DFT results

Calculations on ordered LaPtI0.5Br0.5 in C2/m, No. 12 with PET-OMat-S+D3(BJ) (machine-learned potential) yield an incompressibility of 31 GPa. As measured, Zn2SrP2 (P-3m1) has a highest zone-centre phonon of 313 cm⁻¹ (film, Raman). With SOGGA11, we obtain for Zn2SrP2 in I4/mmm, No. 139 (remark: without LO-TO splitting) a highest-frequency Γ mode without LO–TO splitting of 271 cm^-1. Calculations on Mo4W3Nb2 in P-3m1, No. 164 (-1% biaxial strain in the (0001) plane) with PET-MAD-S 1.6 (machine-learned potential) yield an elastic strain energy of 3.303 meV/atom and a half-trace of the in-plane stress tensor (compression negative) of -3.259 GPa. Calculations on ordered Hf0.25Ti0.75C in Pm-3m, No. 221 with DFT-PBEsol yield a V/N of 10.5 Å³/atom. With HISS, we obtain for B3P2N in P3m1, No. 156 a V/N of 9.5 Å³/atom. With DFT (LDA), we obtain for ScIn2AlN4 in Cmmm (remark: doubtful: it includes the strain energy of another functional's geometry) an E_f of -1.04 eV per atom. Calculations on ordered SrZn1.5Cd0.5O3 in C2, No. 5 with HISS+SOC yield a V/N of 12.8 Å³/atom. Experimentally, unstrained NiSi (Pnma) has a volume of 12.10 Å³/atom (diffraction). Calculations on B31 nickel monosilicide (+2% biaxial strain in the (100) plane) with PET-OMAD-S (machine-learned potential) yield a V/N of 12.0 Å³/atom.